First-principles data

In experiments on BaAl2S4 (cubic, Pa-3), the band gap is 4.1 eV. We ran PBEsol on the barium aluminum sulfide BaAl2S4 [P4/nbm] and found that its computed Eg is 3.64 eV.
We ran HSE06 on the (11-20) surface plane of Mg2Pb3S4Se [R-3m] (8.0 Å thick layer) (remark: doubtful: the cells may differ in a second way, such as a distortion that only some of them made, so their differences needn't come from the stated change) and found that its computed Eg is 2.43 eV.
When CaMg5AlIn [C2/c] is calculated with rMS-RPBEl, the computed Eg is 0.00 eV.
We ran OFR2 on the Fe-Co-Sn compound FeCoSn2 [P4/mmm] and found that its computed Eg is 0.00 eV.
We ran vdW-DF2 on the Zr-Rh-Ga compound ZrRhGa [P-62m] and found that its computed Eg is 0.00 eV.
Experiment gives SiO2 (phase not stated) a band gap of 8.6 eV (bulk). When SiO2 [C2/m] is calculated with r2SCAN, the computed Eg is 6.84 eV.
In experiments on bulk In0.5Ga0.5P (alloy, F-43m), the band gap is 1.9 eV (295 K). When the (11-20) surface plane of ordered In0.5Ga0.5P [R-3m] (9.9 Å thick layer) is calculated with HSE06, the computed Eg is 1.20 eV.
We ran r2SCAN on a (100)-oriented film of Ca-Ni-Ga compound CaNi2Ga2 (≈8 Å thick, Ca → Li substitution at the outermost Ca sites) and found that its computed Eg is 0.00 eV.
When the calcium lanthanum selenide Ca4LaSe5 [I4/mmm] is calculated with SOGGA, the computed Eg is 0.00 eV.
When the (100) surface of Ba2Sr3Pd [Immm] (8.8 Å film) is calculated with HSE12, the computed Eg is 0.00 eV.
When the (110) surface plane of ordered TaW0.8Mo0.2 [P4/mmm] (9.1 Å thick layer) is calculated with HSE06, the computed Eg is 0.00 eV.
When the V-W-Sn compound VWSn [I4/mmm] is calculated with WC, the computed Eg is 0.00 eV.
When La2I5 [P21/m] is calculated with PBEsol, the computed Eg is 0.00 eV.
When the strontium copper silicide SrCu3Si2 [P6_3/mmc] is calculated with HSE06, the computed Eg is 0.00 eV.
When the calcium lanthanum silicide CaLaSi2 [Cmcm] is calculated with HSE06, the computed Eg is 0.00 eV.
We ran PBEsol+DMFT on the (110) surface plane of Zr-Fe-Rh compound Zr3Fe2Rh [P4/mmm] (9.0 Å thick layer) and found that its computed Eg is 0.00 eV.
We ran PBEsol on the (110) surface plane of Ba-Sr-In compound Ba2SrIn [I-4] (10.0 Å thick layer) and found that its computed Eg is 0.00 eV.
When the (11-20) surface plane of Ag-Sn-Bi compound AgSnBi [R-3m] (4.5 Å thick layer) is calculated with PBEsol, the computed Eg is 0.00 eV.
When the strontium niobium oxide SrNbO3 [R-3m] is calculated with vdW-DF-C09, the computed Eg is 0.00 eV.
When the (110) surface plane of Ta-W-Mo compound TaW2Mo [P4mm] (6.7 Å thick layer) is calculated with HSE12s, the computed Eg is 0.00 eV.
We ran HSE06 on the (010) surface plane of Au-Ag-Ga compound Au2Ag7Ga2 [C2/m] (8.0 Å thick layer) and found that its computed Eg is 0.00 eV.
We ran HSE06 on the (010) surface of Pt2Au2Cu3 [P-1] (10.7 Å film) and found that its computed Eg is 0.00 eV.
When the (11-20) surface plane of rubidium scandium mercury bromide RbScHgBr6 [P312] (3.5 Å thick layer) is calculated with HSE06, the computed Eg is 4.33 eV.
When the (001) surface of Ta2Ru [I4/mmm] (4.8 Å film) is calculated with r2SCAN, the computed Eg is 0.00 eV.